DFT results

## CaPbTi2O6 in P4mm, -0.75% uniaxial strain along [110]
GGA-PBE results
atomic volume: 13.4 Å^3/atom

## Cr2CO in R-3m, rhombohedral
DFT-LDA results
remark: not the ground state
atomic volume: 8.4 Å^3/atom

## AuCuClI in Pmm2, orthorhombic
PET-OMat-S (machine-learned potential) results
atomic volume: 27.4 Å^3/atom

## Ta2Mo2SSe7 in P3m1
rev-vdW-DF2 results
atomic volume: 21.0 Å^3/atom

## Nb2Hf3C5 in R-3m, rhombohedral
DFT-LDA results
atomic volume: 11.5 Å^3/atom

## Sn2AuPd5 in Pmm2, orthorhombic, under 2.5 GPa pressure
GGA-PBE results
atomic volume: 16.6 Å^3/atom

## Ga2Ca in P6_3/mmc, hexagonal
DFT-LDA results
atomic volume: 19.7 Å^3/atom

## La2Si2O7 in P2_1/m, monoclinic, (001) plane strained biaxially by +1.5%
PET-OMat-S (machine-learned potential) results
atomic volume: 15.4 Å^3/atom
observed: unstrained La2Si2O7 (P-1): volume 13.17 Å³/atom (diffraction)

## Pb4C3Ge in P-4m2, at 2 GPa
GGA-PBEsol results
atomic volume: 20.9 Å^3/atom

## Au2Sc in I4/mmm, tetragonal
GGA-PBEsol results
atomic volume: 17.8 Å^3/atom

## SrRuO3 in I4/mcm, +2% uniaxial strain along [110]
GGA-PBE results
atomic volume: 12.6 Å^3/atom
observed: unstrained SrRuO3 (Pnma): volume 12.08 Å³/atom (diffraction)

## CoPd in R-3m, at 1.5 GPa
MEAM (force field) results
atomic volume: 13.1 Å^3/atom